DFT results

[DFT-r2SCAN] LaSc2Ag (space group No. 99): field gradient Vzz (La) = -18.2 ×10²¹ V/m², field gradient's asymmetry (La) = 0.00, quadrupole coupling size (La) = 90.9 MHz, highest NQR line (La) = 19.5 MHz, field gradient Vzz (Ag) = -7.23 ×10²¹ V/m², field gradient's asymmetry (Ag) = 0.00
[DFT-r2SCAN] YAg6Al6 (space group No. 71): width of hyperbolic range = 0.00 eV, mean interband ε2 from 800 to 2500 nm = 34
[DFT-HSE06] Ca3Fe2Hf2SiO12 (space group I41/acd): sizes of the largest moments within atomic spheres (Fe) = 3.82 μB, sizes of the largest moments within atomic spheres (O) = 0.15 μB
[DFT-HSE06] Cd2PbSiAs4 (space group No. 82): calculated band gap = 0.43 eV
[r2SCAN+rVV10] KIn2GaBr4 (space group No. 10): energy above hull = 115 meV/atom, cohesive energy = 2.83 eV/atom, density = 4.04 g/cm³
[DFT-r2SCAN] Ti12GaSn3 (space group No. 47), 119Sn Mössbauer spectrum: mean isomer shift against CaSnO3 or SnO2 = 1.50 mm/s
[DFT-r2SCAN] LiBi (space group P4/mmm): reflectance (450 nm) = 69 %, reflectance (550 nm) = 66 %, reflectance (633 nm) = 83 %, reflectance (650 nm) = 86 %
[DFT-r2SCAN] Pd3AgGa2 (space group No. 123): volume = 15.0 Å³ per atom
[r2SCAN shifted to the HSE06 gap] CsPa(PO4)2 (space group P-3): refractive index at 589 nm (across c) = 1.65, refractive index at 589 nm (along c) = 1.67
[DFT-r2SCAN] PuOs2 (space group Fd-3m): calculated band gap = 0.00 eV
[DFT-r2SCAN] Ca6PtAu5 (space group No. 65): mean Bader charge (Ca) = 1.38 e, mean Bader charge (Pt) = -1.66 e, mean Bader charge (Au) = -1.33 e
[r2SCAN+U+rVV10] InVF2 (space group No. 166): magnetic moment = 0.00 μB per atom
[DFT-r2SCAN] BaCa(BO3)F (space group Cm): bulk modulus = 78 GPa
[DFT-r2SCAN] AlB2-type ThNi2: volume = 18.1 Å³ per atom; vs observed: volume = 17.50 Å³/atom (diffraction)
[DFT-r2SCAN] TaRuGe (space group Ima2): formation energy = -0.41 eV per atom
[r2SCAN+U] CuHgMn2O6 (space group No. 12): sizes of spin moments (with spin-orbit coupling, Cu) = 0.63 μB, sizes of spin moments (with spin-orbit coupling, Mn) = 2.60 μB